Computed values

Formula, Symmetry, Theory, Remark, Result, expt.
thallium arsenic selenide (Tl3AsSe3), R3m, r2SCAN, -, mean atomic volume 30 Å3/atom, volume 28.50 Å³/atom (diffraction)
HfTaC2, Cm, rSCAN, doubtful: it includes the strain energy of another functional's geometry, formation energy from the elements -1.0 eV/atom, -